Simulation summary

Measurements on SiC (24-layer polytype, R3m) find a volume of 10.37 Å³/atom (diffraction).
Q: What does r²SCAN give for SiC [P3m1, no. 156]?
A: The volume is 10.3 Å³/atom.

Task: estimate the WC result for InAlP₂ [P4̄m2, no. 115] (remark: doubtful: it includes the strain energy of another functional's geometry).
Answer: formation energy -0.40 eV/atom